First-principles data

Calculations on rhombohedral LiNbBr6 [R-3] with revTPSS (remark: doubtful: it includes the strain energy of another functional's geometry) yield an E_form of -1.09 eV per atom. With PBE+U, we obtain for rhombohedral SrP2V2O8 [R-3] an E_form of -2.82 eV per atom. Calculations on cubic V4Co3Ni5Sn4 [P-43m] with PBEsol (remark: doubtful: it includes the strain energy of another functional's geometry) yield an E_form of -0.13 eV per atom. With PBEsol, we obtain for rhombohedral ScInGa2O6 [R3] (R3 chemical order, 46% hetero-pairs) an E_form of -2.25 eV per atom. With LDA, we obtain for alpha-lead fluoride [Pnma] (remark: doubtful: it includes the strain energy of another functional's geometry) an E_form of -2.48 eV per atom. Experiment gives PbF2 (Pnma) a formation enthalpy of -677 kJ/mol (orthorhombic). With PET-OMat-S (machine-learned potential), we obtain for hexagonal tungsten phosphide [P-6m2] an E_form of -0.42 eV per atom. With MACE-MPA-0 (machine-learned potential), we obtain for orthorhombic Ti2N2O [Cmc21] an E_form of -1.91 eV per atom. With r2SCAN, we obtain for zinc-blende cadmium telluride [F-43m] an E_form of -0.57 eV per atom. When CdTe (F-43m) is measured, the formation enthalpy is -100.5 kJ/mol, or -0.5208 eV/atom (zincblende, 298.15 K). With RPBE, we obtain for rhombohedral YInN2 [R-3m] an E_form of -0.55 eV per atom. With PBE, we obtain for Lu2NiSn3 [P63/mmc] an E_form of -0.37 eV per atom. Calculations on rhombohedral AlB5N6 [R32] with PBE+D3(BJ) yield an E_form of -1.05 eV per atom. With PET-OMat-S (machine-learned potential), we obtain for InBSb2 [P3m1] an E_form of 0.42 eV per atom. With r2SCAN, we obtain for Mn2FeCo [Pmmm] (remark: doubtful: it includes the strain energy of another functional's geometry) an E_form of 0.16 eV per atom. Calculations on tetragonal Fe6PtMn [P4/mmm] with PET-OMat-S (machine-learned potential) yield an E_form of 0.01 eV per atom. With PBE, we obtain for cubic W6PtAl [Pm-3] (remark: doubtful: it includes the strain energy of another functional's geometry) an E_form of -0.05 eV per atom. Calculations on a freestanding sheet of hafnium diselenide with WC yield an E_form of -1.36 eV per atom. With SCAN, we obtain for orthorhombic InGaAlAs3 [Pmm2] (remark: doubtful: it includes the strain energy of another functional's geometry) an E_form of -0.42 eV per atom. Calculations on orthorhombic Y2TaNbO8 [Pnc2] with PBEsol yield an E_form of -3.14 eV per atom. With revPBE, we obtain for monoclinic HfO2 [P21/c] (remark: doubtful: it includes the strain energy of another functional's geometry) an E_form of -3.29 eV per atom. Experiment gives it a formation enthalpy of -1145 kJ/mol (298 K, Barin thermochemical tables). Calculations on tetragonal tin dioxide [I4/mmm] with LAK (remark: doubtful: it includes the strain energy of another functional's geometry) yield an E_form of -1.51 eV per atom. In experiments on SnO2 (tetragonal, P42/mnm), the formation enthalpy is -580.7 kJ/mol (298 K). With PBEsol, we obtain for tetragonal NiFe [P4mm] (remark: doubtful: it includes the strain energy of another functional's geometry) an E_form of -0.02 eV per atom. With r2SCAN+SOC, we obtain for Sn7C [Amm2] (remark: doubtful: it includes the strain energy of another functional's geometry) an E_form of 0.44 eV per atom. With PET-OMat-S (machine-learned potential), we obtain for trigonal HgMg3S2Te2 [P3m1] an E_form of -0.86 eV per atom. With optB86b-vdW, we obtain for rhombohedral Li2OsFeN6 [R-3] (remark: doubtful: it includes the strain energy of another functional's geometry) an E_form of 0.58 eV per atom.